{"compound": "MoS2", "system": "As substituting for S in a sheet, 1 in 24", "method": "r²SCAN", "lattice constant a [Å]": 3.194, "height between the outermost atoms [Å]": 3.312, "mean distance from the doped site to its 3 nearest neighbours [Å]": 2.558, "change in area per atom [%]": 0.681}
{"compound": "vacancy-ordered double perovskite Rb2SnCl6", "space_group": "Fm-3m, no. 225", "system": "neutral chlorine on the tin site, 36-atom supercell, referenced to the pure elements", "method": "GGA-PBEsol", "defect formation energy [eV]": 7.20}
{"compound": "CdCuAl4O8", "space_group": "F-43m", "method": "MACE-MPA-0 (machine-learned potential)", "shear modulus (Hill average) [GPa]": 67.61, "Young's modulus (Hill average) [GPa]": 178.8, "highest zone-centre vibration of the computed cell [cm⁻¹]": 767.2, "energy of mixing from CuAl2O4 and CdAl2O4 in the Fd-3m structure [meV/atom]": 4.915, "Poisson's ratio (Hill average)": 0.322, "longitudinal speed of sound in a polycrystal [km/s]": 7.387}
{"compound": "Ag", "system": "(001) slab, 10.4 Å thick film", "method": "LDA", "work function [eV]": 4.70, "expt.": "work function 4.64 eV (fcc, single crystal, (001) face)"}
{"compound": "La2Ti2O7 pyrochlore", "system": "substitutional cerium on the lanthanum site, 1 in every 8 substituted", "method": "GGA-PBE", "lattice constant a [Å]": 10.47, "mean distance from the doped site to its 2 nearest neighbours [Å]": 2.217, "change in volume per atom [%]": -0.343}
{"compound": "TiPdSi2", "space_group": "P21/m, no. 11", "system": "(010) slab, 7.0 Å thick film", "method": "GGA-PBEsol", "work function [eV]": 4.54}
{"compound": "K2PtC2", "space_group": "P-3m1, no. 164", "method": "r²SCAN", "lattice constant a [Å]": 5.134, "lattice constant c [Å]": 5.198, "density [g/cm³]": 4.162, "mean distance to the nearest neighbour [Å]": 2.103, "shortest distance between two atoms [Å]": 1.267, "expt.": "a = 5.123 Å (298 K, neutron powder diffraction)"}
{"compound": "ZrTa6", "space_group": "R-3, no. 148", "method": "GGA-PBEsol", "density of states within about 0.4 eV of the Fermi level [states/eV per atom]": 1.370}
{"compound": "BN", "space_group": "P-6m2, no. 187", "system": "2D sheet, thickness of 3 layers", "method": "PBE0@PBE", "electron affinity [eV]": 0.52, "expt.": "BN (cubic, F-43m): electron affinity -0.3 eV"}
{"compound": "NaScZn4N4", "space_group": "P2/m, no. 10", "system": "(100) slab, 5.8 Å thick film", "method": "PBE0", "calculated smallest direct gap [eV]": 2.549}
{"compound": "Mg4ZnO5", "space_group": "R-3m, no. 166", "system": "substitutional antimony on the zinc site, 1 in every 4 substituted", "method": "GGA-PBEsol", "remark": "doubtful: two programs disagree under PBEsol", "substitution energy [eV]": 4.55}
{"compound": "Ba5Al9", "space_group": "R-3m, no. 166", "method": "PET-MAD-S 1.6 (machine-learned potential)", "bulk modulus [GPa]": 38}